Computed values

Crystal  Symmetry  System  Theory  Remark  Result  experiment
rhombohedral BeCd$_{5}$Te$_{6}$  R3, no. 146  -  hybrid DFT (HSE06)  -  computed direct band gap 1.830 eV  -
rhombohedral BaBi$_{2}$Al$_{2}$O$_{7}$  R32, no. 155  biaxially strained by -1.5% in the (0001) plane  r²SCAN+rVV10  -  computed direct band gap 3.962 eV  -
D019 WCo$_{3}$  P6$_{3}$/mmc, no. 194  biaxially strained by -3% in the (10-10) plane  CHGNet 0.3.0 (machine-learned potential)  -  volume 11.3 Å³ per atom  unstrained WCo3 (P63/mmc): volume 11.69 Å³/atom (diffraction)
In2Ga2NAs3  Cm  -  DFT (r2SCAN)  without LO-TO splitting  highest-frequency Γ mode without LO–TO splitting 558 1/cm  -